Simulation summary

Q: What does HSE06@PBE give for germanium carbide (GeC) (P3m1, #156)?
A: The calculated bandgap energy is 2.67 eV.

Task: estimate the SCAN result for magnesium hafnate (MgHfO3) (R3c, #161).
Answer: calculated bandgap energy 5.89 eV

Task: estimate the revPBE result for orthorhombic platinum silicide (Pnma, #62) (uniaxial strain ε = -1% along [010]).
Answer: calculated bandgap energy 0.00 eV
In the lab, unstrained PtSi (B31, Pnma) shows a band gap of 0 eV (a metal, no gap).

Q: What does HSE06@PBE give for Be5ZnO6 (Cm) (+2% biaxial strain in the (001) plane)?
A: The calculated bandgap energy is 5.90 eV.

Q: What does DFT-r2SCAN give for Sc3GaO6 (R3, #146)?
A: The calculated bandgap energy is 4.93 eV.

Task: estimate the PBE+D3(BJ) result for hexagonal lanthana (P-3m1, #164) (-3% (0001) biaxial strain, out-of-plane dimension fixed).
Answer: calculated bandgap energy 3.81 eV
As measured, unstrained La2O3 (P-3m1) has a band gap of 5.5 eV.

Task: estimate the DFT-PBEsol result for ordered Zr0.5Ti0.5Si2 (Amm2, #38) (+0.5% biaxial strain parallel to (001)).
Answer: calculated bandgap energy 0.00 eV

Q: What does GW (G0W0 from PBE) give for scandium niobate (ScNbO4) (P-4m2, #115)?
A: The calculated bandgap energy is 2.90 eV.
When ScNbO4 (monoclinic wolframite-type, P2/c) is measured, the band gap is 4.8 eV (powder, UV-vis diffuse reflectance).

Task: estimate the HSE06@PBE result for Cd4Zn2SSe5 (P3m1, #156) (-1.5% (0001) biaxial strain, out-of-plane dimension fixed).
Answer: calculated bandgap energy 1.53 eV

Q: What does r2SCAN+D3(BJ) give for ordered Ga0.75Al0.25Sb (R3m, #160) (uniaxial strain ε = +2% along [0001])?
A: The calculated bandgap energy is 0.54 eV.

Task: estimate the DFT-HSE06 result for LiNbCl6 (R-3).
Answer: calculated bandgap energy 3.10 eV

Q: What does HSE03 give for ordered Sn0.5Si0.5O2 (Cmmm, #65)?
A: The calculated bandgap energy is 3.69 eV.

Task: estimate the DFT-PBEsol result for BiSi3 (Im-3m, #229) (+2% biaxial strain parallel to (001)).
Answer: calculated bandgap energy 0.00 eV

Q: What does DFT-PBEsol give for ordered Sn0.5Ge0.5Se2 (I-4, #82) (+1.5% biaxial strain parallel to (001))?
A: The calculated bandgap energy is 1.36 eV.

Task: estimate the GW (G0W0 from PBE) result for Ba2ZrSnO6 (Fm-3m, #225).
Answer: calculated bandgap energy 5.93 eV
Experiment gives BaZr0.5Sn0.5O3 (alloy, Pm-3m) a band gap of 4.2 eV (UV-vis diffuse reflectance at room temperature).

Task: estimate the DFT-PBE result for copper barium tin selenide (BaCu2SnSe4) (Ama2, #40) (-3% (001) biaxial strain, out-of-plane dimension fixed).
Answer: calculated bandgap energy 0.45 eV
When unstrained BaCu2SnSe4 (orthorhombic, Ama2) is measured, the band gap is 1.72 eV.

Q: What does HSE06@PBE give for Rb2Ca2AsSb (P4mm, #99)?
A: The calculated bandgap energy is 2.12 eV.

Q: What does DFT-HSE06 give for ordered Ge1.5Si1.5N4 (R-3m, #166)?
A: The calculated bandgap energy is 3.85 eV.

Q: What does vdW-DF-cx give for layered perovskite distrontium ruthenate (-2.25% (001) biaxial strain, out-of-plane dimension fixed)?
A: The calculated bandgap energy is 0.00 eV.

Q: What does DFT-PBEsol give for Ti3MoAl8 (Amm2, #38) (uniaxial strain ∥ [100]: +1.5%, transverse dimensions constant)?
A: The calculated bandgap energy is 0.00 eV.

Q: What does vdW-DF give for Ga2NI (P-6m2, #187)?
A: The calculated bandgap energy is 0.00 eV.

Task: estimate the rev-vdW-DF2 result for NbWS2Te2 (P3m1) (-3% uniaxial strain along [11-20]).
Answer: calculated bandgap energy 0.00 eV

Task: estimate the DFT (LDA) result for In2O2ClBr (Pmm2, #25).
Answer: calculated bandgap energy 1.87 eV

Task: estimate the DFT-PBE result for rock-salt europium monoxide (uniaxial strain ε = +0.5% along [111]).
Answer: calculated bandgap energy 0.00 eV
When unstrained EuO (Fm-3m) is measured, the band gap is 0.95 eV (extrapolated to 0 K, by optical absorption).